Simulation summary

formula	symmetry	theory	volume [Å³/atom]	experiment
ThSiO4 (thorium silicate)	I4_1/amd	r2SCAN+rVV10	13.4	volume 13.39 Å³/atom (diffraction)
BeInF5	P-1	r2SCAN+rVV10	13.5	-